Computed values

crystal & symmetry & case & method & cell volume per atom [A^3/atom] & observed \\
\hline
h-BN & P63/mmc & +1.6% uniaxial strain along [1-100] & rev-vdW-DF2 & 9.0 & unstrained BN (P63/mmc): volume = 9.04 Å³/atom (diffraction) \\
ordered Ta0.75Nb0.25C & No. 12 & +1% [001] uniaxial strain & PET-OMat-S (machine-learned potential) & 11.3 & - \\